crystal & symmetry & case & lab value & theory & remark & result \\
\hline
trigonal HfZr2Ge2 & P3m1, trigonal & - & - & r²SCAN & - & volume 22.5 Å³/atom \\
monoclinic CuRuBr6 & C2/m, monoclinic & - & - & r²SCAN+rVV10 & - & density of states within about 0.2 eV of the Fermi level 0.508 states/eV per atom; spin polarisation near the Fermi level 2.29 %; largest spin moment on one atom 1.369 μB \\
Ca3Ga2O6 & I4/mmm & -2% uniaxial strain along [100] & - & PBEsol & - & onset of strong absorption (10 per μm) 4.413 eV; reflectance at 589 nm 13.30 %; refractive index at 589 nm 2.148; extinction coefficient at 589 nm 0.000; refractive index at 193 nm 2.627; extinction coefficient at 193 nm 0.827 \\
TiV2C2 & Immm & - & - & r²SCAN & - & formation energy -0.78 eV/atom \\
tetragonal MnFe2PdCo2 & P4mm, tetragonal & - & - & PBEsol & - & lattice constant a 2.770 Å; lattice constant c 9.366 Å; density 9.033 g/cm³; mean distance to the nearest neighbour 2.462 Å \\
Zn2InBi2 & I4/mmm & on the lattice of Zn2InSb2 & - & r²SCAN & - & mean distance to the nearest neighbour 2.940 Å; mean distance from the Bi site to its 4 nearest neighbours 2.815 Å \\
cubic ordered Nb3In0.5Ga0.5 & Pm-3, cubic & -1.2% axial strain in the [111] direction & - & HSE06 & - & calculated band gap 0.00 eV \\
monoclinic ScAg3As2O8 & C2/m, monoclinic & under biaxial strain of +0.8% in the (100) plane & - & DD-PBE0 & - & calculated smallest direct gap 3.311 eV \\
MgPtF6 & P-31c & - & - & PBEsol & doubtful & electron effective mass 2.25 m_e \\
Co6Al5Ga3 & Pm & Pm order with 75% unlike pairs & - & PBEsol & - & volume 12.6 Å³/atom \\
Ta7Pd6 & R-3m & on the lattice of Ta7Ni6 & - & PBEsol & - & bulk modulus 425 GPa \\
tetragonal MgZrAu & P4/nmm, tetragonal & - & - & HSE06 & - & formation energy -0.47 eV/atom \\
cubic CoPtPdCu & F-43m, cubic & - & - & HSE06 & - & volume 13.7 Å³/atom \\
orthorhombic TiNi2 & Immm, orthorhombic & - & - & SevenNet-l3i5 (machine-learned potential) & doubtful: it relaxed to a cell whose proportions differ from the given one's by over 8% & volume 12.3 Å³/atom \\
rhombohedral Ag3TiF7 & R3m, rhombohedral & - & - & LDA & doubtful: it includes the strain energy of another functional's geometry & formation energy -2.18 eV/atom \\
Cd3Hg2SSe4 & R3m & - & - & SCAN0 & - & calculated smallest direct gap 1.228 eV \\
CoPt2Pd5 & I4/mmm & - & - & r²SCAN & - & calculated band gap 0.00 eV \\
trigonal CoAu3Ta4 & P-3m1, trigonal & - & - & PBEsol+DMFT & - & calculated band gap 0.00 eV \\
hexagonal NbS2 & P63mc, hexagonal & - & - & BEEF-vdW & - & density of states within about 0.2 eV of the Fermi level 0.642 states/eV per atom \\
triclinic Bi2SbAsS6Se2 & P1, triclinic & - & - & r²SCAN & - & volume 30.4 Å³/atom \\
orthorhombic Ni2CuSn & Pmmn, orthorhombic & - & Ni2CuSn (Fm-3m): volume = 13.05 Å³/atom (diffraction) & LDA & - & volume 12.3 Å³/atom \\
rhombohedral AgGaS2 & R-3m, rhombohedral & applied [11-20]–[1-100] shear of +2.25% & - & optB88-vdW & doubtful & electron effective mass 0.32 m_e \\
monoclinic Mn3FePd4 & P2/m, monoclinic & under biaxial strain of -0.5% in the (001) plane & - & PBEsol & - & longest distance from Pd to its first shell of neighbours 2.913 Å; strain normal to the (001) plane 0.366 % \\
monoclinic VSnSe4 & C2/m, monoclinic & in the unit cell of VPtSe4 & - & r²SCAN+rVV10 & - & calculated band gap 0.00 eV \\